Simulation summary

Calculations on As1 O8 Sb1 Ta2 (P1) with DFT-LDA yield a calculated band gap of 2.33 eV.
With HSE06@PBE, we obtain for In2 Se3 Te1 Zn1 (Cm) a calculated band gap of 1.39 eV.
Calculations on the (100) surface of cubic GeTe (Fm-3m) (6.0 Å film) with DFT (PBEsol) yield a calculated band gap of 0.57 eV. Measurements on bulk GeTe (distorted rock salt, R3m) find a band gap of 0.6 eV.
With DFT-LDA, we obtain for the (0001) facet of beta-Si3N4 (P6_3/m) (slab thickness = 4.4 Å) a calculated band gap of 1.19 eV. In the lab, bulk Si3N4 (amorphous) shows a band gap of 5.0 eV (298 K).
With LAK, we obtain for Si6Ge2CSn3 (Cm) a calculated band gap of 0.00 eV.
With DFT (PBE), we obtain for InAl4GaN6 (Pm) a calculated band gap of 2.01 eV.
With HSE06 hybrid DFT, we obtain for the (010) facet of Al1 Ga1 N3 Sc1 (Imm2) (slab thickness = 6.6 Å) a calculated band gap of 3.04 eV.
With PW91, we obtain for the (111) surface of AuCu3-type YSn3 (Pm-3m) (5.4 Å film) a calculated band gap of 0.00 eV.
With HSE06 hybrid DFT, we obtain for Bi1 Ge1 Sb1 Te4 (R3m) a calculated band gap of 0.64 eV. As measured, Bi1 Ge1 Sb1 Te4 (trigonal, R-3m) has a band gap of 0.2 eV.
With PBEsol+D3, we obtain for the (11-20) facet of Cd2 S3 Te1 Zn2 (P3m1) (slab thickness = 6.1 Å) a calculated band gap of 1.86 eV.
Calculations on the (10-10) facet of ScMn2 Laves phase (slab thickness = 4.2 Å) with DFT (PBEsol) (remark: doubtful) yield a calculated band gap of 0.00 eV.
With DFT-LDA, we obtain for ScGe2SbS5 (P3m1) a calculated band gap of 0.73 eV.
Calculations on Be1 Cd2 S1 Se2 (Imm2) with HSE06@PBE yield a calculated band gap of 1.92 eV.
Calculations on the (0001) facet of alpha-quartz SiO2 (P3_221) (slab thickness = 7.3 Å) with HSE06@PBE yield a calculated band gap of 5.63 eV. As measured, bulk SiO2 (quartz, P3121) has a band gap of 9.0 eV (approximate).
Calculations on In1 Li3 Na1 O6 V1 (P1) with DFT (PBEsol) yield a calculated band gap of 2.73 eV.
With r2SCAN meta-GGA, we obtain for the (11-20) facet of As3 In5 N2 (R3m) (slab thickness = 7.9 Å) a calculated band gap of 0.59 eV.
Calculations on the (110) facet of As1 Li1 Mg1 (F-43m) (slab thickness = 4.4 Å) with HSE06@PBE yield a calculated band gap of 2.27 eV.
With r2SCAN meta-GGA, we obtain for the (111) facet of vacancy-ordered double perovskite K2PtBr6 (slab thickness = 17.3 Å) a calculated band gap of 1.46 eV.
With vdW-DF-cx, we obtain for Mo1 Nb1 Se4 (Cm) a calculated band gap of 0.00 eV.
With PBE0@PBE, we obtain for the (010) facet of Ga1 In1 N2 (Pmc2_1) (slab thickness = 17.5 Å) a calculated band gap of 2.09 eV. In experiments on In0.5Ga0.5N (alloy, wurtzite, P63mc), the band gap is 1.75 eV (film, 295 K, optical absorption).
With LDA+SOC, we obtain for the (100) surface of AlWMo (I4mm) (8.1 Å film) a calculated band gap of 0.00 eV.
With HSE06@PBE, we obtain for the (11-20) surface of Ga2AlP2As (P3m1) (4.0 Å film) a calculated band gap of 2.65 eV.
Calculations on the (111) facet of As1 Li3 (Pm-3m) (slab thickness = 6.8 Å) with RPBE yield a calculated band gap of 0.00 eV.
Calculations on the (10-10) facet of wurtzite InAs (slab thickness = 14.9 Å) with HSE06 hybrid DFT yield a calculated band gap of 1.05 eV. As measured, InAs (wurtzite, P63mc) has a band gap of 0.48 eV (nanostructure, 10 K, polarized photocurrent spectroscopy).